Q: What does PBEsol give for ordered Hg₀.₂₅Cd₀.₇₅S₀.₅Se₀.₅ [P3m1, trigonal] (+2% (0001) biaxial strain)?
A: The volume per atom is 27.2 Å^3/atom.

Q: What does PBE give for GaAlSe₃ [Pmn2₁, orthorhombic]?
A: The volume per atom is 27.8 Å^3/atom.

Task: estimate the PBEsol result for ErNbS₄ [I4̄m2, tetragonal].
Answer: volume per atom 22.7 Å^3/atom

Task: estimate the PBE result for ordered Ta₀.₈Nb₀.₂N [Amm2, orthorhombic] (-1% (001) biaxial strain).
Answer: volume per atom 10.8 Å^3/atom

Task: estimate the PBE result for Tm8CoIn3 [P63mc].
Answer: volume per atom 26.1 Å^3/atom

Task: estimate the rVV10 result for Hg₃S₂Te [C2, monoclinic] (+1.2% (100) biaxial strain).
Answer: volume per atom 28.4 Å^3/atom

Q: What does PBE give for InAlO3 [R3m]?
A: The volume per atom is 11.3 Å^3/atom.

Q: What does LDA give for Hg₂MgSTe₂ [Imm2, orthorhombic]?
A: The volume per atom is 29.4 Å^3/atom.

Task: estimate the MACE-MPA-0 (machine-learned potential) result for Hf₂TiSiO₈ [I4̄m2, tetragonal].
Answer: volume per atom 11.7 Å^3/atom

Experimentally, Ga2O3 (C2/m) has a volume of 10.44 Å³/atom (273 K, diffraction).
Q: What does PBE give for Ga2O3 [P-3m1] (remark: doubtful: it relaxed to a cell whose proportions differ from the given one's by over 8%)?
A: The volume per atom is 11.8 Å^3/atom.

Task: estimate the r2SCAN result for Ag3CuPd2Sn2 [Pm].
Answer: volume per atom 17.0 Å^3/atom

Task: estimate the PBEsol result for RuSi₂ [Fm3̄m, cubic].
Answer: volume per atom 14.9 Å^3/atom

Q: What does PET-OMAD-S (machine-learned potential) give for LiZrPt2 [Fm-3m] (at 4 GPa)?
A: The volume per atom is 15.5 Å^3/atom.

Q: What does rigid-ion Morse (force field) give for BaAl₂ZrO₆ [R32, rhombohedral] (pressurized to 4 GPa)?
A: The volume per atom is 10.7 Å^3/atom.

Task: estimate the PET-OMat-S (machine-learned potential) result for ordered Ba₀.₅Sr₀.₅HfO₃ [P4/mmm, tetragonal] (+1.5% (001) biaxial strain).
Answer: volume per atom 14.8 Å^3/atom

Q: What does PBEsol give for TaTi₂IrO₈ [Pmmm, orthorhombic]?
A: The volume per atom is 10.8 Å^3/atom.